Ag4 La1 Mg2 Sr5 (No. 139) / SevenNet-l3i5 (machine-learned potential) / volume 32.4 Å³/atom
TiHf3 (P4/mmm) / PBEsol / volume 20.2 Å³/atom
Al3 As1 Ga1 Sb3 (No. 156), +2.4% uniaxial strain along [0001] / r2SCAN+SOC / volume 28.2 Å³/atom
LaInO (P4/nmm) / r²SCAN / volume 23.9 Å³/atom
Ti2NbSi2 (P4/mbm) / rMS-RPBEl / volume 15.5 Å³/atom
Au7Cu (Fm-3m) / PBEsol / volume 16.4 Å³/atom
Cd1 Si1 Sr1 (No. 194) / optB86b-vdW / volume 26.0 Å³/atom
Cs2SnBrCl3I2 (Fmm2) / PBEsol / volume 35.9 Å³/atom
silicon(IV) iodide (SiI4) (No. 121) / LDA / volume 38.4 Å³/atom; vs experimental value: SiI4 (Pa-3): volume = 42.98 Å³/atom (diffraction)
As3 Ba1 W1 (No. 12), at 1.5 GPa / HSE06 / volume 27.7 Å³/atom
Ag1 Br2 Cl4 Fr2 Sb1 (No. 139) / PET-MAD-S 1.6 (machine-learned potential) / volume 32.1 Å³/atom
C2 Ta1 V2 (No. 166) / HSE06 / volume 10.9 Å³/atom
Ti1 W2 (No. 139) / r²SCAN / volume 15.9 Å³/atom
titanium disulphide (TiS2) (No. 186), +0.8% biaxial strain in the (0001) plane / rVV10 / volume 20.1 Å³/atom; vs experimental value: unstrained TiS2 (C2/m): volume = 39.12 Å³/atom (diffraction)
Hg1 Mg5 S4 Te2 (No. 146) / r²SCAN / volume 26.5 Å³/atom
ordered Ta0.5Nb0.5Co3 (No. 225) / r²SCAN / volume 11.7 Å³/atom